formula, symmetry, case, functional, remark, result, lab value
FeCoGa, P6₃/mmc, -, WC, -, calculated band gap 0.0 eV, -
C4H12I4N2, P-1, -, GGA-PBEsol, -, volume 15 Å³ per atom, "volume 14.74 Å³/atom (295 K, diffraction)"
MgSc₃N, Cmmm, -, BEEF-vdW, "doubtful: the average over energy may be far from the value at the Fermi level itself, and can even change the other way", density of states within about 0.2 eV of the Fermi level 0.871 states/eV per atom, -
Ni₅Si, Pmmn, spins ferromagnetic, GGA-PBEsol, -, density of states within about 0.4 eV of the Fermi level 1.245 states/eV per atom; spin polarisation near the Fermi level -4.22 %; largest spin moment on one atom 0.060 μB, -
CaSbS₃, R-3, -, PET-OMAD-S (machine-learned potential), doubtful: it includes the strain energy of another functional's geometry, formation energy -0.8 eV per atom, -
BaZn₂Bi₂, I4/mmm, +1% uniaxial strain along [110], GGA-PBEsol, "doubtful: the k-mesh, or the interpolation on it, may be too coarse", "energy relative to the unstrained cell 0.041 meV/atom; uniaxial stress, positive in tension 0.105 GPa", -
B2 TaRu, Pm-3m, at 1.5 GPa, LAK, -, volume 16 Å³ per atom, TaRu (Pm-3m) at ambient pressure: volume 16.19 Å³/atom (diffraction)
AsSb2Te4, R-3m, -, r²SCAN+rVV10, -, volume 30 Å³ per atom, -
La₂Ti₂O₅Se₂, I4/mmm, -, B3PW91, -, calculated smallest direct gap 1.654 eV; median energy of the optical transitions 6.736 eV, -
Mo₂IrPt₅, Amm2, -2% biaxial strain in the (001) plane, LDA, -, density of states within about 0.2 eV of the Fermi level 0.868 states/eV per atom, -
Mn₃GaVSe₈, R3m, +0.5% biaxial strain in the (0001) plane, HSE, doubtful, largest spin moment on one atom 3.516 μB, -
SrGd₂NiO₅, Immm, -, GGA-PBEsol, -, density of states within about 0.2 eV of the Fermi level 0.295 states/eV per atom; spin polarisation near the Fermi level -66.63 %; largest spin moment on one atom 6.768 μB, -
CaAgAsS₄, I-4, I-4 order with 78% unlike pairs, HSE, -, formation energy -0.7 eV per atom, -
2H-BaNiO₃, P6₃/mmc, -2% biaxial strain in the (11-20) plane, TPSSh, -, calculated band gap 2.5 eV, -
NbC, F-43m, -, HSE, -, volume 14 Å³ per atom, NbC (Fm-3m): volume 11.16 Å³/atom (diffraction)
W₄VB₆, Cmmm, -, PET-MAD-S 1.6 (machine-learned potential), -, volume 10 Å³ per atom, -